Simulation summary

Hf₂TiN₃ in P6₃/mmc by r2SCAN meta-GGA → cell volume per atom 11.1 A^3/atom
Nb3Ga2 in P4/mbm by r2SCAN meta-GGA → cell volume per atom 16.8 A^3/atom [measured: volume = 16.77 Å³/atom (diffraction)]
larnite (dicalcium silicate) by r2SCAN+rVV10 → cell volume per atom 12.1 A^3/atom [measured: volume = 12.24 Å³/atom (diffraction)]
Y₂AlTe in Cmcm by r2SCAN+rVV10 → cell volume per atom 27.0 A^3/atom
CaNiGe2 in Cmcm by DFT (PBEsol) → cell volume per atom 17.9 A^3/atom
perovskite samarium scandate by r2SCAN meta-GGA → cell volume per atom 12.7 A^3/atom [measured: volume = 12.70 Å³/atom (diffraction)]
Bi2S6O21 in P-1 by r2SCAN meta-GGA → cell volume per atom 13.5 A^3/atom
Ca₅Sn₃O in I4/mcm by r2SCAN meta-GGA → cell volume per atom 28.1 A^3/atom
Y₂₇GeN₂₆ in Fm3̄m by r2SCANh → cell volume per atom 15.0 A^3/atom
PtSbSe in P2₁3 by r2SCAN+rVV10 → cell volume per atom 21.4 A^3/atom
Sn₁₁ReO₂₄ in Pmmm by HSEsol → cell volume per atom 11.7 A^3/atom
Zr₆N₅ in C2/m by r2SCAN meta-GGA → cell volume per atom 13.2 A^3/atom